According to r2SCAN, Sr2Rh5B4 in Fmmm has a volume of 14 Å³/atom. In the lab, Sr2Rh5B4 (Fmmm) shows a volume of 14.64 Å³/atom (diffraction). According to r2SCAN, trigonal GaZnV2N in P3m1, trigonal (no spin) has a volume of 12 Å³/atom. At the r2SCAN+rVV10 level, RbGeI3 in Pna21 shows a volume of 41 Å³/atom. Experiment gives RbGeI3 (Pm-3m) a volume of 43.07 Å³/atom (diffraction). At the r2SCAN level, trigonal Na2BaMgP2O8 in P-3, trigonal shows a volume of 12 Å³/atom. Experimentally, it has a volume of 12.17 Å³/atom (diffraction). According to r2SCAN+rVV10, ZrRh3B in Pm-3m has a volume of 14 Å³/atom. According to r2SCAN, trigonal Rb6B16N16Te3 in P312, trigonal has a volume of 20 Å³/atom. According to r2SCAN+D4, 3R-molybdenum disulfide has a volume of 18 Å³/atom. In experiments on it, the volume is 17.73 Å³/atom (diffraction). According to r2SCAN, rhombohedral Al2GaScO6 in R-3, rhombohedral has a volume of 10 Å³/atom. At the r2SCAN+rVV10 level, rhombohedral Cd2BaTeO6 in R3, rhombohedral shows a volume of 14 Å³/atom. According to r2SCAN+rVV10, tetragonal Zr2Si2TeS in P4mm, tetragonal has a volume of 20 Å³/atom. At the r2SCAN level, triclinic MgSiO3 (magnesium metasilicate) in P-1, triclinic shows a volume of 11 Å³/atom. As measured, MgSiO3 (Pbca) has a volume of 10.42 Å³/atom (diffraction). According to r2SCAN, hexagonal NdVO4 (neodymium vanadate) in P6222, hexagonal has a volume of 17 Å³/atom. Measurements on NdVO4 (I41/amd) find a volume of 14.39 Å³/atom (diffraction).